Formula  Space group  System  Theory  Result  measured
BiO2  F-43m  -  HSE06  calculated least direct gap 0.49 eV  BiO2 (C2/c): optical gap = 2.0 eV (at an unstated temperature)
K2MgGeS4  I-42m  temperature: 300  Boltzmann equation in PET-MAD, on a structure that the potential relaxed and DFT didn't  share of the lattice thermal conductivity that is tunnelling between modes at 300 K by the Boltzmann equation in a learned potential 8.06 %; share of the heat-carrying phonons' scattering that is by four-phonon collisions at 300 K by the Boltzmann equation in a learned potential 16.3 %; free path beyond which half of the heat is carried at 300 K by the Boltzmann equation in a learned potential 7.4 nm; lattice thermal conductivity along a at 300 K by the Boltzmann equation in a learned potential 1.25 W/(m K); lattice thermal conductivity along b at 300 K by the Boltzmann equation in a learned potential 1.25 W/(m K); lattice thermal conductivity along c at 300 K by the Boltzmann equation in a learned potential 3.33 W/(m K)  -
LaWB4 (lanthanum tungsten boride)  P6/mmm  -  r²SCAN  density 9.40 g/cm³; energy above competing phases 181 meV/atom; cohesive energy 6.45 eV/atom; states at Fermi level 0.32 per eV per atom  -
Ti2O3 (titanium oxide)  Fddd  -  r²SCAN+U  net magnetic moment 0.0 μB per atom  -